Calculated properties

rev-vdW-DF2 gives PbO [Pmn21] (+0.8% biaxial strain in the (010) plane) an E_strained − E_unstrained of 0.355 meV per atom and an average in-plane stress (tensile positive) of 0.556 GPa. DFT (PBEsol) gives orthorhombic GaAl2As3 [#44] (-1.2% uniaxial strain along [100]) a largest Ga–ligand distance in the first coordination shell of 2.465 angstrom and an average transverse strain of 0.303 %. DFT (PBEsol) predicts that a nanosheet of GeSb2SeTe3 has an E_form of -0.13 eV per atom. DFT (PBE) predicts that hexagonal CdSe has a lowest optical-branch frequency at the BZ center (negative for an imaginary mode) of 35.43 cm^-1. GFN1-xTB (tight binding) gives Si3Ge2Sn [Imm2] (-2.4% biaxial strain in the (001) plane) an E_strained − E_unstrained of 9.361 meV per atom and an average in-plane stress (tensile positive) of -2.603 GPa. DFT (PBEsol) gives CrTeO6 [P4mm] an E_form of -1.09 eV per atom. PBE+D3(BJ) predicts that trigonal TiMoSSe3 [#156] (on the lattice of WMoSSe3) has a mean nearest-neighbour distance of 2.484 angstrom and a ⟨d_NN⟩ (Ti site, 6-fold coordination) of 2.517 angstrom. HSE06@PBE gives orthorhombic Cd2SeTe [#31] (+2.25% shear strain between [001] and [100]) a theoretical energy band gap of 1.02 eV. DFT (r2SCAN) gives hexagonal Mg5Co9Sb7 [#174] a near-Fermi-level density of states (DOS, window half-width ≈ 0.4 eV) of 0.763 states/eV per atom. DFT (PBE) predicts that orthorhombic MgZn3O4 [#38] (-1% uniaxial strain along [100]) has a CBM effective mass of 0.22 mₑ. PET-OMat-S (machine-learned potential) gives orthorhombic Si3NbC4 [#65] a bulk modulus of 222 GPa. DFT (PBE) predicts that rhombohedral GaAl6As6Sb [#160] (-1.5% biaxial strain in the (0001) plane) has an E_strained − E_unstrained of 5.086 meV per atom and an average in-plane stress (tensile positive) of -2.241 GPa. In experiments on LiTaO3 (R3c) at ambient pressure, the volume is 10.56 Å³/atom (diffraction). DFT (PBE) gives paraelectric LiTaO3 (at 16 GPa) an average volume per atom of 10.0 Å³ per atom. GLLB-SC predicts that InAl3As4 [P-43m] (+2.25% uniaxial strain along [001]) has a CBM effective mass of 0.13 mₑ. In the lab, BaPd2As2 (P4/mmm) shows a = 4.344, c = 5.754 Å (CeMg2Si2-type, primitive tetragonal, powder XRD). DFT (PBEsol) predicts that CeMg2Si2-type BaPd2As2 has a unit-cell parameter a of 4.328 angstrom, a unit-cell parameter c of 5.650 angstrom, a density ρ of 7.845 g cm⁻³, a mean nearest-neighbour distance of 2.719 angstrom and a shortest distance between palladium and a neighbouring atom of 2.549 angstrom. DFT (PBEsol) gives matlockite PbFCl an elastic stiffness constant C33 of 71.32 GPa, an elastic stiffness constant C44 of 20.71 GPa, a Poisson's ratio (Voigt–Reuss–Hill average) of 0.336, a longitudinal sound velocity v_l (polycrystalline) of 3.430 km/s, a S-wave velocity of the polycrystalline material of 1.703 km/s and a Debye temperature Θ_D from the average sound velocity of 210.5 K.